Calculated properties

InPO4 in Cmmm / hybrid DFT (HSE06) / atomic volume: 9.9 Å^3/atom; vs experiment: InPO4 (Cmcm): volume = 11.75 Å³/atom (diffraction)